With DFT-HSE06, we obtain for LiAlC2O6 (space group P-31c) a volume per atom of 9.0 Å³/atom.
Calculations on ScCoIr2B2 (space group Cmmm) with DFT-r2SCAN yield a volume per atom of 11.8 Å³/atom.
Calculations on TlNaCs2H6 (space group Fm-3m) with PBE0 yield a calculated Eg (direct) of 2.19 eV and a crystallographic density Dx of 4.67 g/cm³.
With DFT-PBE, we obtain for MgLa2SiS6 (space group P2_1/c) an enthalpy of formation of -1.51 eV/atom.
With DFT-PBE, we obtain for GdCd4O10B3 (space group Cm) an enthalpy of formation of -2.00 eV/atom.
Experimentally, AgTlI2 (I4/mcm) has a volume of 33.30 Å³/atom (diffraction). With DFT-PBE, we obtain for AgTlI2 (space group I4/mcm) a volume per atom of 35.6 Å³/atom.
With DFT-r2SCAN, we obtain for Mg2Sr Laves phase a crystallographic density Dx of 2.40 g/cm³, a ΔE vs. competing phases of -40 meV per atom, a cohesive energy per atom of 1.85 eV/atom and an electronic DOS g(EF) of 0.67 per eV per atom.
Calculations on BaB2O3F2 (space group P31m) with DFT-HSE06 yield an enthalpy of formation of -3.08 eV/atom.
With r²SCANh, we obtain for YCrO4 (space group I41/amd) a band gap calculated with the r2SCANh hybrid functional of 1.29 eV and a ΔEg (smallest vertical gap minus band gap, r²SCANh) of 0.28 eV.
With r²SCAN+U, we obtain for FeNi2LiO4 (space group I-4m2) a magnetic moment of 0.00 μB per atom.
In the lab, InAu3 (Pmmn) shows a volume of 17.98 Å³/atom (diffraction). Calculations on InAu3 (space group Pm-3m) with DFT-r2SCAN yield a volume per atom of 18.4 Å³/atom.
Calculations on Bi2LaLiCs2 (space group Ibam) with DFT-HSE06 yield a calculated Eg (direct) of 1.24 eV.
With DFT-r2SCAN, we obtain for Fe6Li2KGe4 (space group P6/mmm) a max. atomic moment of 2.49 μ_B, a μ_0M_s of 0.00 T, an absolute spin polarisation at the Fermi level of 0.0 % and an energy by which FM order is favored over the best competing order of -47 meV per magnetic atom.
With r²SCAN+U, we obtain for Fe4Na5O9 (space group Imm2) a max. atomic moment of 3.73 μ_B, a μ_0M_s of 0.05 T and an energy by which FM order is favored over the best competing order of -218 meV per magnetic atom.
Calculations on ZnLi2O2 (space group P-4m2) with DFT-r2SCAN yield a bulk modulus K of 113 GPa.
With DFT-r2SCAN, we obtain for GdTaO4 (space group P2/c) a crystallographic density Dx of 8.81 g/cm³, a ΔE vs. competing phases of -63 meV per atom and a cohesive energy per atom of 7.40 eV/atom.